First-principles data

| Formula | Space group | Case | measured | Functional | V/N [Å³ per atom] |
|---|---|---|---|---|---|
| ordered SrNiSn$_{0.5}$Si$_{1.5}$ | Cm | uniaxial strain ∥ [100]: +0.75% | - | HISS | 19 |
| La$_{2}$Te$_{2}$S | R$\bar{3}$m | (0001) plane strained biaxially by +3% | - | r2SCAN+D3(BJ) | 37 |
| Zn2CdTe3 | Cmc21 | - | - | r2SCAN meta-GGA | 31 |
| YNiGe$_{2}$ | Cmcm | (010) plane strained biaxially by +1% | - | r2SCAN meta-GGA | 18 |
| PbCu$_{2}$GeO$_{4}$ | I222 | - | - | r2SCAN meta-GGA | 13 |
| Au$_{4}$CuBi$_{4}$ | I$\bar{4}$2m | - | - | DFT (PBEsol) | 24 |
| FeCoPd6 | P4/mmm | at 7.5 GPa | - | DFT (PBEsol) | 13 |
| Co$_{3}$Cu$_{3}$Al$_{2}$ | Amm2 | - | - | MACE-MPA-0 (machine-learned potential) | 12 |
| InB$_{2}$N$_{2}$P | P3m1 | - | - | PET-OMAD-S (machine-learned potential) | 11 |
| CsPbSiO$_{3}$F | P$\bar{6}$m2 | - | - | HSE06 hybrid DFT | 21 |
| C$_{4}$H$_{9}$Cl$_{2}$F$_{3}$O$_{3}$PTeSb | P2$_{1}$/c | - | - | r2SCAN+D3(BJ)-ATM | 13 |
| In$_{3}$P$_{2}$Sb | I4/mmm | P = 2 GPa | - | MACE-MPA-0 (machine-learned potential) | 23 |
| KVCl$_{6}$ | F$\bar{4}$3m | uniaxial strain ∥ [111]: -2% | - | DFT (PBEsol) | 27 |
| NbRu$_{5}$CoAl$_{5}$ | I$\bar{4}$m2 | P = 12 GPa | - | PET-MAD-S 1.6 (machine-learned potential) | 13 |
| Pd$_{4}$AuCuSn$_{4}$ | Pm | - | - | PET-OMat-S (machine-learned potential) | 20 |
| CuSnSb$_{2}$ | I$\bar{4}$2d | P = 1.5 GPa | - | BEEF-vdW | 30 |
| B2 VRu | Pm-3m | -1.2% uniaxial strain along [111] | unstrained VRu (Pm-3m): volume = 13.50 Å³/atom (diffraction) | r2SCAN meta-GGA | 13 |
| Hf$_{3}$Ga$_{3}$Al$_{2}$ | Pmmm | - | - | PET-OMAD-S (machine-learned potential) | 17 |
| Li2CaMgI6 (lithium calcium magnesium iodide) | #146 | - | - | DFT (PBEsol) | 32 |
| In$_{3}$Al$_{3}$As$_{4}$P$_{2}$ | Cm | P = 2 GPa | - | r2SCAN meta-GGA | 24 |
| cadmium carbodiimide (CdCN$_{2}$) | I$\bar{4}$2d | - | CdCN2 (R-3m): volume = 13.10 Å³/atom (diffraction) | PET-OMAD-S (machine-learned potential) | 17 |
| Y$_{2}$ScZn$_{6}$Al$_{6}$ | Fmmm | uniaxial strain ∥ [001]: -2.4% | - | HSE06 hybrid DFT | 18 |
| chalcopyrite-type zinc silicon diphosphide | - | (001) plane strained biaxially by +1.6% | - | DFT (PBEsol) | 19 |
| Cs2Pb2AsP | R3m | - | - | HSE06 hybrid DFT | 37 |
| Co4CuSe8 | F-43m | -0.5% biaxial strain in the (111) plane | - | DFT (PBEsol) | 18 |
| NiAs-type AuSn | - | uniaxial strain ∥ [0001]: -1.5% | unstrained AuSn (P63/mmc): volume = 22.35 Å³/atom (diffraction) | LAK | 25 |
| Cd$_{3}$PbTe$_{4}$ | P$\bar{4}$3m | - | - | HSE06 hybrid DFT | 38 |
| Ba$_{3}$NbFe$_{2}$S$_{9}$ | P$\bar{3}$m1 | P = 2 GPa | - | DFT (PBEsol) | 20 |
| MnNiGe | P6$_{3}$/mmc | ferromagnetic alignment | - | DFT (PBEsol) | 12 |
| VS2 | R3m | at 0.5 GPa | - | rev-vdW-DF2 | 17 |
| Li$_{2}$CdGeS$_{4}$ | I$\bar{4}$2m | - | Li2CdGeS4 (Pmn21): volume = 21.10 Å³/atom (296 K, diffraction) | DFT (PBEsol) | 21 |
| C15 CaIr$_{2}$ | - | - | - | r2SCAN+rVV10 | 18 |